{"compound": "ordered Ga0.75Al0.25As", "space_group": "Fmm2", "method": "GFN1-xTB (tight binding)", "mean atomic volume [Å³ per atom]": 23.4}
{"compound": "WGeSi", "space_group": "I4mm", "system": "-3% biaxial strain parallel to (001)", "method": "PBE", "mean atomic volume [Å³ per atom]": 13.9}
{"compound": "SbCrO3", "space_group": "P4mm", "method": "rev-vdW-DF2", "mean atomic volume [Å³ per atom]": 11.7}
{"compound": "tetragonal SrTiO3", "space_group": "I4/mcm", "experiment": "volume 11.84 Å³/atom (diffraction)", "method": "LDA", "mean atomic volume [Å³ per atom]": 11.5}
{"compound": "Pd3Cd3Sb2", "space_group": "Pm", "method": "PBE", "mean atomic volume [Å³ per atom]": 20.8}
{"compound": "BiSb3SeTe5", "space_group": "R3m", "method": "PBE+D3(BJ)", "mean atomic volume [Å³ per atom]": 31.0}
{"compound": "Ga4Se3S", "space_group": "P3m1", "system": "-1% biaxial strain in the (0001) plane", "method": "SevenNet-0+D3(BJ) (machine-learned potential)", "mean atomic volume [Å³ per atom]": 23.5}
{"compound": "ordered ZnSe0.5Te0.5", "space_group": "P2", "system": "+2.4% biaxial strain parallel to (100)", "method": "Stillinger-Weber (force field)", "remark": "doubtful: it relaxed to a cell whose proportions differ from the given one's by over 8%", "mean atomic volume [Å³ per atom]": 24.5}
{"compound": "CeNO4", "space_group": "Cmcm", "system": "-1.5% axial strain in the [100] direction", "method": "MACE-MPA-0 (machine-learned potential)", "mean atomic volume [Å³ per atom]": 17.2}
{"compound": "Sn2GeC", "space_group": "P-4m2", "system": "-1% biaxial strain parallel to (001)", "method": "r2SCAN", "mean atomic volume [Å³ per atom]": 21.6}
{"compound": "MnNiO2", "space_group": "P3m1", "method": "SevenNet-0 (machine-learned potential)", "mean atomic volume [Å³ per atom]": 10.4}
{"compound": "TaNb4N5", "space_group": "P-6m2", "system": "-1.2% biaxial strain in the (11-20) plane", "method": "r2SCAN", "mean atomic volume [Å³ per atom]": 10.7}
{"compound": "ordered Si0.25Ge0.75O2", "space_group": "Pmmm", "method": "rigid-ion Morse (force field)", "mean atomic volume [Å³ per atom]": 9.1}
{"compound": "Ta2NbCN2", "space_group": "Cm", "method": "PET-OMat-S (machine-learned potential)", "mean atomic volume [Å³ per atom]": 11.8}
{"compound": "SnSSe", "space_group": "P-3m1", "system": "-1.6% biaxial strain parallel to (0001)", "method": "LDA", "mean atomic volume [Å³ per atom]": 22.6}
{"compound": "Al8As7Sb", "space_group": "Pm", "method": "MACE-MPA-0 (machine-learned potential)", "mean atomic volume [Å³ per atom]": 24.1}